Computed values

We ran PBEsol on Ba4BiAsSb2O12 (I4/mmm) and found that its lattice constant a is 5.904 Å, its lattice constant c is 16.90 Å, its density is 7.152 g/cm³, its mean distance to the nearest neighbour is 2.184 Å, its shortest distance from Ba to its first shell of neighbours is 2.944 Å and its longest distance from Ba to its first shell of neighbours is 3.003 Å. When RuPb2TaO6 (Fm-3m) (-3% isotropic strain within the (111) plane) is calculated with PBE, the lattice constant a is 8.011 Å, the density is 10.27 g/cm³, the mean distance to the nearest neighbour is 2.147 Å, the shortest distance from Pb to its first shell of neighbours is 2.767 Å, the longest distance from Pb to its first shell of neighbours is 2.946 Å and the strain normal to the (111) plane is 3.736 %. We ran PBEsol on W2NiCuAl4 (P4/mmm) (+1.6% isotropic strain within the (001) plane) and found that its lattice constant a is 3.867 Å, its lattice constant c is 7.492 Å, its density is 8.861 g/cm³, its mean distance to the nearest neighbour is 2.681 Å, its shortest distance from Ni to its first shell of neighbours is 2.670 Å and its longest distance from Ni to its first shell of neighbours is 2.735 Å. We ran PBE+U on Li2MgV3O8 (P31c) and found that its lattice constant a is 5.891 Å and its lattice constant c is 9.745 Å. Experimentally, ZrS3 (P21/m) has a = 5.12, b = 3.62, c = 8.98 Å (powder X-ray diffraction, on the paper's own axes) and a density of 3.66 g/cm³ (monoclinic, 298 K). When ZrS3 (zirconium trisulphide) (P2_1/m) is calculated with r²SCAN+D3(BJ), the lattice constant a is 5.137 Å, the lattice constant b is 3.633 Å, the lattice constant c is 8.992 Å, the density is 3.738 g/cm³, the mean distance to the nearest neighbour is 2.336 Å and the β of the conventional cell is 97.25 °. When Ti6TaVC4 (Cm) is calculated with PBE, the lattice constant a is 10.49 Å, the lattice constant b is 6.045 Å, the lattice constant c is 6.059 Å, the density is 5.985 g/cm³, the mean distance to the nearest neighbour is 2.079 Å and the β of the conventional cell is 125.0 °. We ran PBEsol on V3PdCu3Mg (P4mm) (+2.4% isotropic strain within the (001) plane) and found that its lattice constant a is 3.856 Å, its lattice constant c is 7.218 Å, its density is 7.336 g/cm³, its mean distance to the nearest neighbour is 2.562 Å, its shortest distance from Mg to its first shell of neighbours is 2.562 Å and its longest distance from Mg to its first shell of neighbours is 2.782 Å. We ran PBE+U on Ba4NbV6O16 (I-43m) and found that its lattice constant a is 10.31 Å.